Computed values

[HSEsol] monocalcium gallate (No. 33): enthalpy of formation = -2.40 eV per atom
[PBE+U] dipotassium trimolybdate (No. 15): lattice constant a = 14.381 Å, unit-cell edge length b = 8.489 Å, c = 8.842 Å, lattice parameter β = 98.66 deg
[rev-vdW-DF2] Sr2CdGe2OS6 (P-421m): lattice constant a = 9.643 Å, c = 6.206 Å [lab value: a = 9.608 Å (single crystal, 296 K, single-crystal X-ray diffraction)]
[DFT-PBE] rock-salt RbI (Fm-3m): highest Γ-point phonon frequency including LO-TO splitting = 94.2 cm-1, LO phonon frequency at Γ = 94.2 cm-1 [lab value: zone-centre LO phonon = 104 cm⁻¹ (rock salt)]
[optB88-vdW] LaV2Al20 (Fd-3m): enthalpy of formation = -0.23 eV per atom
[BEEF-vdW] TmZn (Pm-3m): enthalpy of formation = -0.36 eV per atom
[rVV10] UN (Fm-3m): net magnetic moment μ = 0.68 μB per atom
[BEEF-vdW] yttrium dialuminide (No. 227): enthalpy of formation = -0.55 eV per atom [lab value: formation enthalpy = -160.4 kJ/mol (Calvet calorimetry)]
[revTPSS] hexagonal close-packed elemental magnesium: stiffness matrix element C33 = 67.9 GPa, stiffness matrix element C44 = 19.4 GPa, stiffness matrix element C66 = 18.9 GPa [lab value: C33 = 61.55 GPa (hexagonal, single crystal, 298 K), C44 = 16.32 GPa (single crystal, 300 K), C66 = 16.8 GPa (hcp, single crystal, from (c11-c12)/2)]
[DFT-PBEsol] tetragonal lanthanum oxide chloride: lattice constant a = 4.072 Å, c = 6.844 Å [lab value: a = 4.12, c = 6.883 Å (293 K, diffraction)]
[DFT-PBE] manganese tetraboride (No. 14): net magnetic moment μ = 0.00 μB per atom
[vdW-DF2] brucite MDH (No. 164): K_0 = 43 GPa [lab value: bulk modulus = 41.5 GPa (brucite, 298 K)]
[r2SCAN+rVV10 with independent particles and G0W0's gap] indium monoiodide (No. 63), r2SCAN+rVV10 optimized structure (remark: at long wavelengths): refractive index n = 2.85, birefringence = 0.201
[revPBE] CsGdCdSe3 (No. 63): atomic volume = 35.2 A^3/atom [lab value: volume = 31.48 Å³/atom (153 K, diffraction)]
[LAK] bcc Fe (Im-3m): Fe spin magnetic moment m_s = 3.02 μB [lab value: ordered moment = 2.2 μB (for Fe, by neutron scattering)]
[revTPSS] PtHg2 (No. 123): atomic volume = 21.8 A^3/atom [lab value: volume = 21.33 Å³/atom (diffraction)]